Simulation summary

scandium zirconium nitride (Sc2ZrN3) [Immm], uniaxially strained by -1.5% along [010]
functional: DFT (PBEsol)
average volume per atom: 11.2 Å^3/atom

NbAsS [Immm], uniaxially strained by +3% along [001]
functional: DFT (PBEsol)
average volume per atom: 17.2 Å^3/atom

zirconium monotelluride [P63mc]
functional: DFT-LDA
average volume per atom: 26.3 Å^3/atom
experiment: ZrTe (P-6m2): volume 23.68 Å³/atom (diffraction)

stannite Cu2ZnGeSe4 [I-42m]
functional: DFT (PBEsol)
average volume per atom: 21.4 Å^3/atom
experiment: volume 21.73 Å³/atom (diffraction)

hafnium platinum nickel silicide (HfPtNiSi2) [I-4m2]
functional: r2SCAN+rVV10
average volume per atom: 14.5 Å^3/atom

magnesium molybdenum oxide (MgMo2O4) [Fd-3m], 6 GPa
functional: r2SCAN meta-GGA
average volume per atom: 10.8 Å^3/atom

Al6TeSe5 [C2/m]
functional: DFT-LDA
average volume per atom: 20.2 Å^3/atom

strontium calcium aluminum oxide (SrCaAl4O8) [Pm]
functional: PBE0
average volume per atom: 10.7 Å^3/atom

Ba2TiCuN [P4/mmm]
functional: MACE-MPA-0 (machine-learned potential)
average volume per atom: 27.7 Å^3/atom

BeAg2GeTe3Se [P1]
functional: DFT (PBEsol)
average volume per atom: 26.4 Å^3/atom

zirconium niobium nitride (Zr3NbN2) [Amm2]
functional: PET-MAD-S 1.6 (machine-learned potential)
average volume per atom: 15.4 Å^3/atom

LaCuBi2 intermetallic [P4/nmm]
functional: r2SCAN+SOC
average volume per atom: 26.8 Å^3/atom